crystal	space group	system	method	cell volume per atom [Å3/atom]	experimental value
trigonal OsBaGeO6	P-31m	-	MACE-MPA-0 (machine-learned potential)	15	-
MgCdSSe	R3m	+0.75% uniaxial strain along [0001]	DFT (r2SCAN)	26	-
hexagonal Hg2U	P6/mmm	+3.6% biaxial strain in the (0001) plane	DFT (PBEsol)	23	unstrained Hg2U (P6/mmm): volume = 23.00 Å³/atom (diffraction)
triclinic C14H16Cu2N8S4	P-1	at 1.5 GPa	r²SCAN+D3(BJ)	10	C14H16Cu2N8S4 (P-1) at ambient pressure: volume = 11.05 Å³/atom (100 K, diffraction)
rhombohedral Bi4SSeTe4	R3m	+2% uniaxial strain along [11-20]	rev-vdW-DF2	32	-
tetragonal AgPdNb	I4mm	-	rSCAN	17	-
orthorhombic AgIn2Sb	Amm2	-	DFT (r2SCAN)	29	-
rhombohedral NiSrSb2O6	R3	-	DFT (PBEsol)	14	-